Simulation summary

cubic CdF2 by GGA-PBEsol => average volume per atom 13.1 Å³ per atom; vs observed: volume 13.03 Å³/atom (diffraction)
GaB2N2As (space group P3m1) by GGA-PBE => average volume per atom 10.6 Å³ per atom